First-principles data

At the r²SCAN level, Sc2PSe [C2/m] shows a V/N of 19.5 Å³/atom.

According to r2SCAN+SOC, HfNb2Mo3 [P4/mmm] has a DOS within ~0.2 eV of EF of 1.025 states/eV per atom.

At the GFN1-xTB (tight binding) level, GaN [R3m] (-1.6% biaxial strain in the (0001) plane) shows a V/N of 12.6 Å³/atom. Experimentally, unstrained GaN (P63mc) has a volume of 11.52 Å³/atom (diffraction).

According to PET-MAD-S 1.6 (machine-learned potential), K3AlP2 [Ibam] (+2.4% biaxial strain in the (001) plane) has an E(ε) − E(0) of 4.574 meV/atom and a direction-averaged in-plane stress σip (positive for tension) of 0.997 GPa.

According to GGA-PBEsol, Mg2NiCu3 [R-3m] has a single-crystal elastic constant C33 of 198.9 GPa, a single-crystal elastic constant C44 of 48.15 GPa, an orientationally averaged unscreened plasma frequency of 5.174 eV, a bare in-plane plasma frequency ωp,ab of 5.447 eV, a free-carrier plasma energy in the c direction of 4.580 eV and an orientation-averaged ρλ product of 12.10 10⁻¹⁶ Ω m².

According to PET-OMat-S (machine-learned potential), LuCoIrGe2 [I-4m2] (+1.5% biaxial strain in the (001) plane, other dimensions held) (remark: without LO-TO splitting) has a highest-frequency Γ mode without LO–TO splitting of 280 cm⁻¹.

At the vdW-DF-cx level, Ti3WIr2 [P4/mmm] shows a DOS within ~0.2 eV of EF of 0.683 states/eV per atom.

According to r2SCAN+D3(BJ), HfZrTiSe6 [P312] (at 0.5 GPa) has a volumetric strain of -1.536 %.

According to PBEsol on HSE06 bands with spin–orbit coupling, ScAgSSe [Cm] (-2% biaxial strain in the (010) plane) has a one-third of the trace of the electron mobility tensor at 300 K of 59.00 cm²/(V s), an electron mobility μn (avg. in strained plane, T = 300 K) of 52.02 cm²/(V s), an electron mobility perpendicular to the strained plane at 300 K of 72.97 cm²/(V s), an orientation-averaged mobility of holes at 300 K of 130.2 cm²/(V s), an average hole mobility in the strained plane at 300 K of 91.95 cm²/(V s) and a 300 K hole mobility in the direction normal to the strained plane of 206.8 cm²/(V s).

According to GGA-PBEsol, Cs2SiGeH6 [Pm] has a directionally averaged hole effective mass (harmonic mean) of 1.264 m0, a G_VRH of 5.44 GPa, an E_VRH of 14.04 GPa, a Poisson's ratio (Hill) of 0.289 and a longitudinal sound speed in the polycrystalline material of 2.442 km/s.

At the GGA-PBEsol level, MgTiIrGa [F-43m] shows a formation energy of -0.57 eV atom⁻¹.

According to r²SCAN, Pd3O8 [R-3] (on the lattice of Ni3O8) has a DOS within ~0.4 eV of EF of 0.465 states/eV per atom.

According to TASK, AsSeCl [C2/m] has a directionally averaged hole effective mass (harmonic mean) of 0.731 m0.

According to LDA, Pb2Cd2S3Se [R-3m] has a formation energy of -0.57 eV atom⁻¹.

At the HSE level, ordered Ba0.5Sr0.5Ga2 [P6/mmm] shows a DOS within ~0.2 eV of EF of 0.436 states/eV per atom.

At the GGA-PBEsol level, MgSnZn2Te4 [C2/m] shows a lowest zone-centre optic mode frequency (negative when imaginary) of 53.94 cm⁻¹.

According to r²SCAN, CuSnF6 [P-1] has a V/N of 13.1 Å³/atom. Experimentally, it has a volume of 13.44 Å³/atom (diffraction).

According to PET-MAD-S 1.6 (machine-learned potential), Ca2Pt3Si [R-3m] (remark: without LO-TO splitting) has a highest-frequency Γ mode without LO–TO splitting of 272 cm⁻¹.

According to GGA-PBEsol, MgIrAgAl [F-43m] (on the lattice of MgIrRhAl) has a computed bandgap energy of 0.00 eV.

According to PBEsol+D3(BJ)-ATM+SOC, cubic BaSi2 (+2.4% biaxial strain in the (001) plane, other dimensions held) has a lowest zone-centre optic mode frequency (negative when imaginary) of 53.61 cm⁻¹.

According to GGA-PBEsol, Sr3FeNb2O9 [P-3m1] has a magnetization M of 0.27 Bohr magnetons per atom.

According to GGA-PBEsol, MgMn3STe3 [C2] (remark: doubtful) has a directionally averaged hole effective mass (harmonic mean) of 1.242 m0.

At the optB88-vdW level, AlBiSe2 [C2/c] shows a computed bandgap energy of 0.00 eV.

At the GGA-PBEsol level, InGaBAlP4 [Pm] (-3.6% uniaxial strain along [001], other dimensions held) shows an E(ε) − E(0) of 14.74 meV/atom and a uniaxial normal stress (compression negative) of -7.015 GPa.